[r²SCAN] tetragonal LaAgSb2 (P4/nmm), (100)-plane biaxial strain: +2.4%: cell parameter along the c axis = 11.33 Å, volumetric mass density = 7.368 g/cm³, mean NN distance = 3.051 Å, minimum first-shell distance around Sb = 2.883 Å, largest Sb–ligand distance in the first coordination shell = 3.495 Å, strain perpendicular to the (100) plane = -1.797 % [experiment: unstrained LaAgSb2 (tetragonal layered, P4/nmm): a = 4.394, c = 10.868 Å (single crystal, 240 K, single-crystal X-ray diffraction)]
[PBEsol] TiBiFe2O6 (R3), -2% biaxial strain in the (11-20) plane: cell parameter along the c axis = 13.78 Å, volumetric mass density = 6.982 g/cm³, mean NN distance = 1.977 Å, minimum first-shell distance around Ti = 1.930 Å, largest Ti–ligand distance in the first coordination shell = 2.057 Å, strain perpendicular to the (11-20) plane = 2.102 %
[PBEsol] Sr2MgMoO6 (I4/m), +2.4% uniaxial strain along [100]: cell parameter along the c axis = 7.891 Å, volumetric mass density = 5.277 g/cm³, mean NN distance = 2.060 Å, minimum first-shell distance around Mo = 1.910 Å, largest Mo–ligand distance in the first coordination shell = 1.921 Å, mean transverse normal strain = -0.549 % [experiment: unstrained Sr2MgMoO6 (I4/m): a = 5.571, c = 7.923 Å (298 K, neutron powder diffraction)]
[PBE] orthorhombic ordered PbZr0.5Ti0.5O3 (Pmm2), initial symmetry Pm (remark: doubtful): cell parameter along the c axis = 4.452 Å
[r²SCAN] D023 HfAl3 (I4/mmm), +0.75% biaxial strain in the (100) plane: cell parameter along the c axis = 17.18 Å, volumetric mass density = 6.332 g/cm³, mean NN distance = 2.815 Å, minimum first-shell distance around Al = 2.814 Å, largest Al–ligand distance in the first coordination shell = 3.004 Å, strain perpendicular to the (100) plane = -0.404 % [experiment: unstrained HfAl3 (I4/mmm): a = 3.988, c = 17.14 Å (powder X-ray diffraction), density 6.31 g/cm³ (X-ray)]
[PBEsol] trigonal SiC (P3m1), (10-10)-plane biaxial strain: -2.4%: cell parameter along the c axis = 12.29 Å, volumetric mass density = 3.352 g/cm³, mean NN distance = 1.855 Å, minimum first-shell distance around C = 1.853 Å, largest C–ligand distance in the first coordination shell = 1.877 Å, strain perpendicular to the (10-10) plane = 0.905 % [experiment: unstrained SiC (4H, P63mc): density 3.21 g/cm³]
[LDA] tetragonal ordered BaZr0.5Ti0.5O3 (P4/mmm), uniaxially strained by +2.4% along [100]: cell parameter along the c axis = 4.060 Å, volumetric mass density = 6.262 g/cm³, mean NN distance = 2.165 Å, minimum first-shell distance around Ti = 1.975 Å, largest Ti–ligand distance in the first coordination shell = 2.030 Å, mean transverse normal strain = -0.567 %
[PBEsol] rhombohedral BiInO3 (R-3) (remark: doubtful): cell parameter along the c axis = 14.77 Å
[PBEsol] tetragonal SrPbZr2O6 (I-42m), uniaxially strained by +3% along [100]: cell parameter along the c axis = 8.305 Å, volumetric mass density = 6.778 g/cm³, mean NN distance = 2.195 Å, minimum first-shell distance around O = 2.076 Å, largest O–ligand distance in the first coordination shell = 2.112 Å, mean transverse normal strain = -0.759 %
[r²SCAN] alpha-MnSO4, in the ferromagnetic phase (remark: doubtful): cell parameter along the c axis = 6.780 Å [experiment: MnSO4 (Cmcm): a = 5.267, b = 8.046, c = 6.848 Å (diffraction, on the paper's own axes)]
[PBEsol] tetragonal Ba2AlTaO6 (P4/mmm), (100)-plane biaxial strain: -2%: cell parameter along the c axis = 7.837 Å, volumetric mass density = 7.727 g/cm³, mean NN distance = 2.107 Å, minimum first-shell distance around Ta = 1.954 Å, largest Ta–ligand distance in the first coordination shell = 2.025 Å, strain perpendicular to the (100) plane = 1.324 %
[PBE] β-Si3N4, uniaxially strained by +1% along [11-20]: cell parameter along the c axis = 2.924 Å, volumetric mass density = 3.114 g/cm³, mean NN distance = 1.748 Å, minimum first-shell distance around Si = 1.744 Å, largest Si–ligand distance in the first coordination shell = 1.754 Å, mean transverse normal strain = -0.271 % [experiment: unstrained Si3N4 (β (hP14), P63/m): a = 7.608, c = 2.911 Å; unstrained Si3N4 (β, P63/m): density 3.19 g/cm³ (x-ray diffraction)]